{"compound": "Cd5STe4", "space_group": "Imm2", "system": "(100) surface, 9.0 Å film", "method": "HSE", "calculated Eg (direct) [eV]": 2.255}
{"compound": "MgY2GeO6(11-20) surface", "space_group": "R-3", "system": "10.8 Å thick layer", "method": "HSE", "calculated Eg (direct) [eV]": 5.049}
{"compound": "CaAl2Si2-type BaMg2As2(11-20) surface", "system": "13.4 Å thick layer", "method": "HSE", "calculated Eg (direct) [eV]": 1.932}
{"compound": "ZrMo2SiC4(11-20) surface", "space_group": "P3m1", "system": "3.4 Å thick layer", "method": "HISS+SOC", "remark": "doubtful", "calculated Eg (direct) [eV]": 0.405}
{"compound": "SnZnSSe", "space_group": "R3m", "system": "atomically thin sheet, 2L", "method": "HSE06@PBE", "calculated Eg (direct) [eV]": 2.115}
{"compound": "HfSn2S6", "space_group": "P-31m", "system": "atomically thin sheet, 3L", "method": "DFT-LDA", "calculated Eg (direct) [eV]": 0.814}
{"compound": "Cd5SSe2Te2", "space_group": "Cm", "method": "r²SCAN", "calculated Eg (direct) [eV]": 0.924}
{"compound": "In2HfCl2Br4(001) surface", "space_group": "C2/m", "system": "6.0 Å thick layer", "method": "HISS+SOC", "calculated Eg (direct) [eV]": 4.383}
{"compound": "zirconium diselenide(100) surface", "space_group": "Pca21", "system": "13.3 Å thick layer", "method": "HSE06@PBE", "calculated Eg (direct) [eV]": 1.966, "measured": "bulk ZrSe2 (P-3m1): smallest direct gap = 1.61 eV"}
{"compound": "SbSe2", "space_group": "C2/m", "system": "atomically thin sheet, 2L", "method": "HSE06+D3", "calculated Eg (direct) [eV]": 1.903, "mh* (harmonic average over directions) [m_0]": 0.322}
{"compound": "HgGa4As4S", "space_group": "R3m", "method": "HSEsol", "calculated Eg (direct) [eV]": 0.988}
{"compound": "B3 aluminum arsenide(110) surface", "system": "8.0 Å thick layer", "method": "GGA-PBEsol", "calculated Eg (direct) [eV]": 1.545, "measured": "bulk AlAs (F-43m): smallest direct gap = 3.13 eV (Γ point)"}
{"compound": "K2CdSiTe4", "space_group": "I-42m", "method": "HSE", "calculated Eg (direct) [eV]": 1.944}
{"compound": "Cs2AgNbS4(010) surface", "space_group": "Fddd", "system": "17.6 Å thick layer", "method": "HISS+SOC", "calculated Eg (direct) [eV]": 3.041}
{"compound": "strontium sulfite", "space_group": "P21/m", "method": "HSE06@PBE", "calculated Eg (direct) [eV]": 5.976}
{"compound": "Te2As2S", "space_group": "R-3m", "system": "sheet, 3 layers", "method": "rVV10", "calculated Eg (direct) [eV]": 0.677}
{"compound": "copper indium sulfide(11-20) surface", "space_group": "R3m", "system": "3.9 Å thick layer", "method": "GW (G₀W₀@r2SCAN)", "calculated Eg (direct) [eV]": 3.181, "measured": "bulk CuInS2 (chalcopyrite, I-42d): band gap = 1.53 eV (single crystal, 300 K, spectroscopic ellipsometry)"}
{"compound": "GaInAs2", "space_group": "Pmc21", "system": "(110) surface, 10.7 Å film", "method": "HSE", "calculated Eg (direct) [eV]": 1.404, "measured": "Ga0.5In0.5As (alloy, F-43m): band gap = 0.72 eV (polycrystal, 300 K, direct, n = 5e16 to 2.5e18 cm-3, photoconductivity)"}
{"compound": "SbTeCl", "space_group": "P3m1", "system": "atomically thin sheet, 2L", "method": "HSE06+D3(BJ)", "calculated Eg (direct) [eV]": 1.202, "mh* (harmonic average over directions) [m_0]": 1.043}
{"compound": "MgCd2HgTe4(11-20) surface", "space_group": "R3m", "system": "6.9 Å thick layer", "method": "HSE", "calculated Eg (direct) [eV]": 2.153}
{"compound": "Sr2MgSb2", "space_group": "Cmc21", "system": "(100) surface, 7.1 Å film", "method": "SCAN+rVV10", "calculated Eg (direct) [eV]": 0.500}
{"compound": "MgCd2S2Te(11-20) surface", "space_group": "P3m1", "system": "10.6 Å thick layer", "method": "HSE", "calculated Eg (direct) [eV]": 2.116}
{"compound": "SrLaCuTe3", "space_group": "P21/m", "method": "HSE", "calculated Eg (direct) [eV]": 1.153}
{"compound": "Ca4N2BrI(11-20) surface", "space_group": "R-3m", "system": "9.3 Å thick layer", "method": "r2SCAN+rVV10+SOC", "calculated Eg (direct) [eV]": 1.482}